First-principles data

## rhombohedral intermetallic Mg₃PtPd₈ in R3̄m, rhombohedral
PET-OMAD-S (machine-learned potential) results
volume: 16.7 Å³ per atom

## tetragonal W₂SO₅ in P4mm, tetragonal, shear strain of +1.2% between the [001] and [110] directions
HSE results
mean distance to the nearest neighbour: 1.866 Å
shortest distance from O to its first shell of neighbours: 1.694 Å
longest distance from O to its first shell of neighbours: 1.896 Å

## triclinic hafnium platinum sulfide HfPtS₄ in P1, triclinic
r2SCAN+rVV10 results
remark: doubtful
hole mass (harmonic mean over directions): 1.106 m_e

## monoclinic Ge₆Se₅Te in C2/m, monoclinic, under uniaxial strain of -0.5% in the [010] direction
GGA-PBEsol results
energy relative to the unstrained cell: 0.183 meV/atom
uniaxial stress, positive in tension: -0.440 GPa

## rhombohedral ordered Hg₀.₆Zn₀.₄S in R3m, rhombohedral
HSE results
computed band gap: 1.01 eV

## Mo17O47 in P2/m
GGA-PBEsol results
volume: 13.3 Å³ per atom

## orthorhombic intermetallic RhAu₄ in Immm, orthorhombic
GGA-PBEsol results
volume: 16.3 Å³ per atom

## orthorhombic Cu₄InGaAl₂S₈ in Amm2, orthorhombic
r²SCAN results
energy of formation: -0.82 eV per atom

## MgCu4Sn-type MgLaNi₄
r²SCAN results
density of states within about 0.2 eV of the Fermi level: 0.900 states/eV per atom

## TiCoC2 in P4/nmm
r²SCAN results
reflectance at 589 nm: 54.45 %
refractive index at 589 nm: 4.211
extinction coefficient at 589 nm: 3.134
refractive index at 193 nm: 1.821
extinction coefficient at 193 nm: 2.157

## orthorhombic hafnium zirconium titanium germanide HfZr₃Ti₄Ge₄ in Amm2, orthorhombic, -3.6% biaxial strain parallel to (010)
BEEF-vdW results
computed band gap: 0.00 eV

## cubic intermetallic HfMnIr₂ in Fm3̄m, cubic
r²SCAN results
net moment: 1.25 μB per atom

## tetragonal BaLuCuNiO₅ in P4mm, tetragonal
GGA-PBEsol results
energy of formation: -2.04 eV per atom

## V2MoSn in Ama2, +1.5% biaxial strain in the (010) plane
GGA-PBEsol results
remark: doubtful: the average over energy may be far from the value at the Fermi level itself, and can even change the other way
density of states within about 0.2 eV of the Fermi level: 0.665 states/eV per atom

## rock-salt BaO in Fm3̄m, cubic, shear strain of +1.5% between the [001] and [110] directions
sX-LDA results
computed smallest direct gap: 2.823 eV
energy relative to the unstrained cell: 0.525 meV/atom
shear stress: 0.551 GPa
measured: unstrained BaO (NaCl type, Fm-3m): smallest direct gap = 3.98 eV (single crystal, 2 K, direct gap at X point)

## Sr2AuAl in Amm2
HSEsol results
remark: without LO-TO splitting
top optical phonon: 280 cm⁻¹

## trigonal Sc₆AsN₅ in P31m, trigonal, +1% biaxial strain parallel to (0001)
DD-r2SCANH results
computed band gap: 2.99 eV

## rhombohedral tin selenide SnSe₂ in R3̄m, rhombohedral, under uniaxial strain of +1% in the [112̄0] direction
HSE06+D3 results
computed band gap: 1.10 eV
measured: unstrained SnSe2 (P-3m1): band gap = 1.2 eV (300 K, optical absorption)

## monoclinic Ca₄Mg₂As₂BiSb in Cm, monoclinic, under uniaxial strain of +1% in the [001] direction
GGA-PBEsol results
volume: 27.7 Å³ per atom

## triclinic PtPd₃Te₂Se₆ in P1, triclinic
r2SCAN-L results
computed band gap: 0.00 eV

## Nb7Co6 in R-3m, at 16 GPa
r²SCAN results
change in volume: -6.081 %

## hexagonal intermetallic Nb₂Mn₃Rh in P6₃/mmc, hexagonal
r²SCAN results
computed band gap: 0.00 eV

## monoclinic C₅FeS₅ in C2/c, monoclinic
CAM-B3LYP results
computed band gap: 5.60 eV

## NbPt3S8 in C2/m
GFN1-xTB (tight binding) results
computed band gap: 0.00 eV